First-principles data

Crystal, Space group, Case, Functional, Remark, Result, experiment
Sb, Pm-3m, started as Pm-3m, r2SCAN+D4, -, density of states within about 0.4 eV of the Fermi energy 0.455 states/eV per atom; total energy with respect to the R-3m structure 0.00 meV per atom, -
yttrium chloride, "Pm-3m, no. 221", -, GGA-PBE, -, Voigt–Reuss–Hill shear modulus 16.75 GPa; Hill-averaged Young's modulus 43.60 GPa; elastic tensor component C11 96.24 GPa; elastic tensor component C12 6.79 GPa; elastic tensor component C44 7.43 GPa, -
wurtzite ZnO, P63mc, -0.8% biaxial strain in the (0001) plane, GGA-PBEsol, -, lattice parameter along the a axis 3.204 angstrom; cell parameter along the c axis 5.256 angstrom; mass density 5.783 g/cm^3; average distance from each atom to its closest neighbor 1.964 angstrom; minimum first-shell coordination distance d_min of O 1.964 angstrom; maximum first-shell O–neighbour separation r_max 1.970 angstrom, "unstrained ZnO (wurtzite, P63mc): a = 3.25, c = 5.206 Å (powder, biosynthesised at pH 12, crystallite size about 15 nm, X-ray diffraction); unstrained ZnO (zincite, P63mc): density = 5.606 g/cm³"
TaCoW2, "F-43m, no. 216", +1% (001) biaxial strain, SevenNet-0 (machine-learned potential), not the ground state, cell volume per atom 15.4 Å³/atom, -
Sc3InN4, "Pm-3m, no. 221", at 10 GPa, MACE-MPA-0 (machine-learned potential), -, frequency of the lowest Γ-point optical mode (negative values denote imaginary frequencies) 169.0 cm^-1, -
W2S3Se, "P3m1, no. 156", -, GGA-PBE, -, calculated energy gap 0.82 eV, -
GaAlS3, "Cc, no. 9", -1.5% (001) biaxial strain, PET-OMat-S (machine-learned potential), -, cell volume per atom 22.2 Å³/atom, -
B4 magnesium selenide, -, -, PBEsol+D3, -, cell volume per atom 25.3 Å³/atom, -
LiBiF4, R-3m, -, PBE+D3, -, heat of formation -2.59 eV per atom, -
cubic BaTiO3, Pm-3m, -, SevenNet-l3i5 (machine-learned potential), -, longitudinal sound velocity vl (polycrystalline) 7.053 km/s; polycrystalline transverse sound velocity 4.088 km/s; Debye temperature (elastic) 572.5 K, "BaTiO3 (P4mm): longitudinal speed of sound = 5.65 km/s (density 5.5 g/cm3), transverse speed of sound = 3.03 km/s (293 K, sample density 5.5 g/cm3)"
PbCo2ZrO6, "P4/mmm, no. 123", with the lattice vectors of BaCo2ZrO6, PBE+U, doubtful, net magnetic moment μ 0.40 μB per atom, -
HfReS2Se2, "P-6m2, no. 187", -1.2% (0001) biaxial strain, PBE+D3(BJ), -, density of states within about 0.2 eV of the Fermi energy 0.467 states/eV per atom, -
FePt3Si4, "R3, no. 146", -, GGA-PBE, doubtful: it includes the strain energy of another functional's geometry, heat of formation -0.36 eV per atom, -
indium monosulfide, "C2/m, no. 12", +1% (001) biaxial strain, PET-MAD-S 1.6+D3(BJ) (machine-learned potential), -, cell volume per atom 22.9 Å³/atom, unstrained InS (Pnnm): volume = 23.29 Å³/atom (diffraction)
ZrTi9Ge6, "Amm2, no. 38", at 9 GPa, GGA-PBEsol, -, density of states within about 0.4 eV of the Fermi energy 0.666 states/eV per atom, -
molybdenum disulfide, -, "atomically thin sheet, +1% uniaxial strain along the shortest lattice vector", GGA-PBE, -, IP 5.90 eV, -
SrSnBr4, "P4/nmm, no. 129", -, DFT-LDA, doubtful: it includes the strain energy of another functional's geometry, heat of formation -1.58 eV per atom, -
Ni3Ag3GaBi, "Pmm2, no. 25", at 5 GPa, PET-OMat-S (machine-learned potential), -, cell volume per atom 15.8 Å³/atom, -
TiMoAl4, "F222, no. 22", -, DFT-LDA, doubtful: it includes the strain energy of another functional's geometry, heat of formation -0.16 eV per atom, -
HfTa2ZrSi4, "Pmm2, no. 25", -, GGA-PBE, -, cell volume per atom 17.1 Å³/atom, -
Ag2CuBi, "Fm-3m, no. 225", at 8 GPa, GGA-PBEsol, -, cell volume per atom 17.5 Å³/atom, -
NaBiZrTiO6, "Cm, no. 8", -, r2SCAN meta-GGA, -, calculated Eg^dir 3.496 eV, -
AlN, F-43m, -1% biaxial strain in the (111) plane, GW (G0W0@PBE), -, calculated energy gap 4.70 eV, "unstrained AlN (zincblende, F-43m): band gap = 5.4 eV (indirect)"
GeSi5, "C2/m, no. 12", uniaxially strained by -1% along [001], GGA-PBEsol, -, lattice parameter along the a axis 6.689 angstrom; b lattice parameter 11.59 angstrom; cell parameter along the c axis 6.311 angstrom; mass density 2.893 g/cm^3; average distance from each atom to its closest neighbor 2.354 angstrom; minimum first-shell coordination distance d_min of Ge 2.390 angstrom, -
Fe6CoPt, "P4/mmm, no. 123", -, PET-OMat-S (machine-learned potential), -, heat of formation -0.06 eV per atom, -
aluminum antimonide, -, "atomically thin sheet, uniaxial strain εyy = +0.75%, y in-plane and ⊥ shortest lattice vector", GGA-PBEsol, -, density of states within about 0.2 eV of the Fermi energy 0.479 states/eV per atom; total energy per atom referenced to zero strain -0.721 meV per atom; uniaxial stress (tension positive) -0.277 N/m, -
CdZn3SO3, "Pm, no. 6", +1.5% (001) biaxial strain, PET-OMat-S (machine-learned potential), without LO-TO splitting, ω_max(Γ) 506 cm^-1, -
SiGeN2F2, "Cmmm, no. 65", at 6 GPa, PBE+D3(BJ), doubtful, calculated Eg^dir 1.467 eV, -
KNiPS4, "P42/mnm, no. 136", -, TPSS, -, electron effective mass 1.06 mₑ, -
rhenium hexachloride, "R-3, no. 148", -, r2SCAN+rVV10, -, cell volume per atom 23.6 Å³/atom, -
In2GaAlO6, "P-6m2, no. 187", -, rSCAN, doubtful: it includes the strain energy of another functional's geometry, heat of formation -2.31 eV per atom, -
Pb2Si6C7Ge, "P3m1, no. 156", -1.2% (0001) biaxial strain, rev-vdW-DF2, -, cell volume per atom 13.6 Å³/atom, -